We ran GGA-PBEsol on a substitutional arsenic impurity at the germanium site (As_Ge) in PdBaGeSi₂ (I4mm) (sublattice concentration 1/5) and found that its DOS within ~0.4 eV of EF is 0.327 states/eV per atom.
When rock-salt sodium bromide (Fm3̄m) is calculated with rev-vdW-DF2, the average volume per atom is 26 Å3/atom. Experimentally, NaBr (Fm-3m) has a volume of 26.64 Å³/atom (diffraction).
When the (110) quaternary Heusler SnCoRhMn surface (F4̄3m) (film thickness 8.6 Å) is calculated with r²SCAN, the calculated energy band gap is 0.0 eV.
We ran DFT-LDA on the (100) Sn₂Sc₂Mg surface (P4/mbm) (film thickness 3.7 Å) and found that its WF is 3.9 eV.
We ran HSE on a neutral arsenic-on-phosphorus antisite defect (As_P) (site 1 of 2) in Al₄P₃As (Pmm2) (relative to the pure elements, supercell of 32 atoms) and found that its formation energy is 0.2 eV.
We ran r2SCAN+rVV10 on the (100) Pb₅Se₂Te₃ surface (I4/mmm) (film thickness 8.9 Å) and found that its IP is 4.8 eV.
When CsRbMn2Br6 (P-6m2) is calculated with rSCAN (remark: not the ground state), the largest on-site spin moment is 4.396 μ_B.
When the (001) surface of AuSnSb (P213) (10.0 Å film) is calculated with HSE, the DOS within ~0.2 eV of EF is 0.254 states/eV per atom.
When Sc substituting for Ta in NiTa2O6 (P42/mnm) (1 in 8) is calculated with r2SCAN+rVV10, the substitutional energy is 2.1 eV.
We ran GGA-PBEsol on Hf substituting for Cu in Ba2CuO3 (Immm) (1 in 5) (remark: doubtful: two programs disagree under PBEsol) and found that its substitutional energy is -4.5 eV.
When the (112̄0) AgAuSr surface (P6̄m2) (film thickness 9.4 Å) is calculated with rMS-RPBEl (remark: doubtful), the WF is 3.1 eV.
We ran rev-vdW-DF2 on the (112̄0) AlLaSi₂ surface (P3̄m1) (film thickness 6.2 Å) and found that its calculated energy band gap is 0.0 eV.
We ran GGA-PBEsol on the (001) Rh₃V₂ surface (Immm) (film thickness 20.6 Å) and found that its specific surface energy is 2.4 J m⁻².
We ran GGA-PBEsol on a (100) film of Nb₂HfSi₂ (with a thickness of about 10 Å, orientation given in the ordered crystal's own axes) and found that its WF is 4.2 eV.
When CuGaBr4 (I-4) is calculated with SevenNet-0 (machine-learned potential), the elastic stiffness c44 is 7.18 GPa and the ν_VRH is 0.211.
We ran r²SCAN on a substitutional silicon impurity at the phosphorus site (Si_P) in In₃P₂O₈ (I4̄3d) (sublattice concentration 1/8) and found that its calculated largest eigenvalue gap in the neighborhood of the Fermi level is 3.284 eV and its calculated E_LUMO − E_HOMO is 0.000 eV.